First-principles data

With DD-r2SCANH, we obtain for Al2SSe2 (Cc) ((010) plane strained biaxially by +2%, remaining dimensions unchanged) a calculated energy band gap of 4.3 eV.
Calculations on Ge2W (I4/mmm) with HSE06 hybrid DFT yield a calculated energy band gap of 0.0 eV.
With HSE06+D3(BJ), we obtain for Bi2Au2O2SSe (P4mm) (in the unit cell of Ag2Bi2O2SSe) a calculated energy band gap of 0.7 eV.
Calculations on L12 TiCo3 (Pm-3m) (+2.4% biaxial strain in the (110) plane) with LAK (remark: doubtful) yield a calculated energy band gap of 0.0 eV.
With GGA-PBEsol, we obtain for Rh2LaB2C (I4/mmm) (in the unit cell of LaRh2B2N) a calculated energy band gap of 0.0 eV.
Calculations on Cu3BaO4 (Cmmm) ([001] axis strained uniaxially by +3%) with HSE06 hybrid DFT (remark: doubtful) yield a calculated energy band gap of 2.6 eV.
With r2SCAN meta-GGA, we obtain for Al4PAs3 (Amm2) (at 6 GPa) a calculated energy band gap of 1.5 eV.
Calculations on Zr2SSe2Te (Cm) (-1.5% uniaxial strain along [010], other dimensions held) with r2SCAN+D3(BJ) yield a calculated energy band gap of 0.0 eV.
Calculations on Al6InMgBa2 (C222) with vdW-DF3-opt2 yield a calculated energy band gap of 0.0 eV.
With HSE12, we obtain for AgPdRhHf (Pmmm) a calculated energy band gap of 0.0 eV.
Calculations on Cd2SrBr5Cl (Cm) with HSE06 hybrid DFT yield a calculated energy band gap of 4.2 eV.
With GGA-PBEsol, we obtain for B3N2P (I-4m2) a calculated energy band gap of 1.1 eV.
Calculations on tetradymite-type Sb2SeTe2 (+2.25% [1-100]/[0001] shear strain) with evGW0@r2SCAN yield a calculated energy band gap of 0.3 eV. In experiments on unstrained Sb2SeTe2 (R-3m), the band gap is 0.34 eV (296 K, optical transmission).
Calculations on Ag2Se3Mo3O16 (C2) with GW (G0W0@r2SCAN) yield a calculated energy band gap of 4.2 eV.
With HISS, we obtain for AlIn3As4 (Pmm2) a calculated energy band gap of 1.4 eV.
Calculations on ScInRb2S4 (P-3m1) with HISS yield a calculated energy band gap of 3.5 eV.
With PBEsol+DMFT, we obtain for InPtNb (F-43m) a calculated energy band gap of 0.5 eV.
Calculations on Sn2PdTi6 (P-62m) with HSEsol yield a calculated energy band gap of 0.0 eV.
With DD-RSH-CAM, we obtain for cubic boron arsenide ([110] axis strained uniaxially by +0.8%) a calculated energy band gap of 1.8 eV. In the lab, unstrained BAs (zincblende, F-43m) shows a band gap of 1.83 eV (single crystal, UV-Vis transmission).
With GGA-PBEsol, we obtain for Sn2Ir2Cd (P-3m1) (under biaxial strain of +1% in the (0001) plane) a calculated energy band gap of 0.0 eV.
With N12, we obtain for AuLuO2 (R-3m) a calculated energy band gap of 2.5 eV.
With TM, we obtain for NbMo2 (Cmcm) (at 4 GPa) a calculated energy band gap of 0.0 eV.
With HISS, we obtain for Ni3W (P63/mmc) a calculated energy band gap of 0.0 eV.
With GGA-PBEsol, we obtain for β-zinc molybdate (under biaxial strain of -3% in the (100) plane) a calculated energy band gap of 2.2 eV. When ZnMoO4 (P2/c) is measured, the optical gap is 3.17 eV (at an unstated temperature, by optical absorption, on a powder of microcrystals).
With RS-DDH, we obtain for ZrBa6Se5S3 (Fmm2) a calculated energy band gap of 3.4 eV.
With GGA-PBEsol, we obtain for Ga2MgGeN4 (I-4) a calculated energy band gap of 2.0 eV.
With HSE12s, we obtain for Cd3SbClI2 (Pm) a calculated energy band gap of 1.3 eV.
With r2SCAN meta-GGA, we obtain for AgNaF6 (R-3) a calculated energy band gap of 2.1 eV.
With HSE06 hybrid DFT, we obtain for GaAgCsFrCl6 (F-43m) (in the unit cell of FrCsAgInCl6) a calculated energy band gap of 2.6 eV.
Calculations on lutetium niobate (P21/c) with RS-DDH yield a calculated energy band gap of 3.9 eV.
With DFT-LDA, we obtain for InSc2Y3N6 (Cmmm) a calculated energy band gap of 0.4 eV.
With vdW-DF2, we obtain for RuSrBa2O6 (I4/m) (remark: not the ground state) a calculated energy band gap of 0.0 eV.